Computed values

| Formula | Space group | System | measured | Functional | Remark | Theoretical smallest valence-to-conduction band gap at the same k-point [eV] |
|---|---|---|---|---|---|---|
| rhombohedral In₅N₂As₃(112̄0) surface | #160 | 7.9 Å thick | - | r²SCAN | - | 0.620 |
| trigonal ZnCdMg₂O₄(112̄0) surface | #156 | 6.6 Å thick | - | PBE0@PBE | - | 4.049 |
| rhombohedral Al₃In₂P₄As(112̄0) surface | #160 | 4.0 Å thick | - | r²SCAN | - | 2.491 |
| Al2PAs | R3m | (11-20) surface, 13.8 Å film | - | HSE | - | 1.950 |
| hexagonal sodium antimonide | #194 | - | band gap 1.1 eV (hexagonal, Na3As type, n-type) | LDA | - | 0.341 |
| monoclinic SnSSe | #12 | - | - | PBE+D3 | - | 1.026 |
| monoclinic GaIn₂Sb₂As(010) surface | #8 | 9.0 Å thick | - | r²SCAN | - | 1.091 |
| rocksalt lithium fluoride(110) surface | - | 10.1 Å thick | bulk LiF (Fm-3m): band gap 13.6 eV (direct, at zone centre) | HSE06@PBE | - | 8.041 |
| orthorhombic SnGeSeTe | #26 | 2D sheet, N = 4 layers | - | HSE06@PBE | - | 1.171 |
| tetragonal MgHg₂SeTe₂ | #119 | - | - | HSE | - | 0.756 |
| potassium chloride | - | (001)-oriented film, approx. thickness 12 Å, Au instead of the outermost K | - | HSE | - | 2.804 |
| WZ indium phosphide(112̄0) surface | - | 6.2 Å thick | InP (P63mc): band gap 1.42 eV (nanostructure, 300 K, photoluminescence) | HSE06@PBE | - | 2.116 |
| trigonal Zn₂BeS₂Se(112̄0) surface | #156 | 5.6 Å thick | - | GLLB-SC | - | 4.256 |
| monoclinic SnGe₃Te₄(010) surface | #8 | 6.3 Å thick | - | HSE | - | 0.885 |
| monoclinic Lu₄S₅O(100) surface | #5 | 9.8 Å thick | - | HSE06+D3(BJ) | - | 3.829 |
| monoclinic magnesium metasilicate(001) surface | #12 | 16.5 Å thick | bulk MgSiO3 (enstatite, Pbca): band gap 8.8 eV (300 K, normal-incidence specular reflectance) | revPBE | - | 2.874 |
| monoclinic MoWSe₂Te₂ | #6 | 2D sheet, N = 2 layers | - | PBE+D3(BJ) | - | 1.161 |
| stishovite (silica) | #136 | (100) facet, 6.4 Å thick | bulk SiO2 (P42/mnm): optical gap 8.75 eV (single crystal, 290 K, optical absorption threshold) | HSE06@PBE | - | 6.500 |
| tetragonal bismuth oxyselenide(101) surface | #139 | 7.5 Å thick | - | LDA | - | 1.693 |
| orthorhombic TiZrN₂I₂ | #25 | - | - | HSE | - | 1.260 |
| hexagonal ZrSiC₂ | #186 | - | - | HSE06@PBE | - | 1.653 |
| rhombohedral HgBaO₂ | #166 | - | - | PBE+D3(BJ) | - | 2.864 |
| monoclinic TiHfS₂Se₂ | #6 | 2D sheet, 1 layer thick | - | PBE+D3(BJ) | doubtful: the gap is so narrow that the bands may be crossed or inverted | 0.148 |
| MgTa2O6 | P42/mnm | - | optical gap 4.28 eV (at an unstated temperature, from the absorption edge in transmission, on a single crystal) | GGA-PBE | - | 2.918 |
| trigonal magnesium germanium nitride(112̄0) surface | #156 | 9.6 Å thick | MgGeN2 (Pna21): band gap 4.28 eV (film, optical transmittance) | RPBE | - | 0.836 |
| MoSSe | P3m1 | sheet, 2 layers | - | LDA (VWN) | - | 1.619 |
| orthorhombic SnGeSi(100) surface | #46 | slab thickness 8.2 Å, H-passivated | - | RPBE | - | 1.002 |
| monoclinic Al₂GeSiO₇(010) surface | #8 | 7.9 Å thick | - | PBE+D3(BJ) | - | 2.980 |
| PbSnBa₂O₆ | - | (100)-oriented film, film thickness ~9 Å | - | HSEsol | - | 1.765 |
| beta-Ga2O3 | C2/m | (100) surface, 17.9 Å film | bulk Ga2O3 (β, monoclinic, C2/m): smallest direct gap 4.76 eV | PBE+D3 | - | 2.255 |
| zinc-blende AlP | F-43m | (110) surface, 7.7 Å film | bulk AlP (F-43m): smallest direct gap 3.6 eV (298 K) | GGA-PBEsol | - | 1.729 |
| BiTeCl | P63mc | sheet, 1 layer | BiTeCl (P63mc): band gap 0.77 eV (an absorption edge that doping may raise slightly, at 5 K, by infrared transmission, on thin flakes) | HSE06@PBE | - | 2.485 |